Benchmark for C6H3B3F9K3 (P-1)

Volume: measured: 13.35 Å³/atom (173 K, diffraction) | calculated: r²SCAN+rVV10 12.61 Å³/atom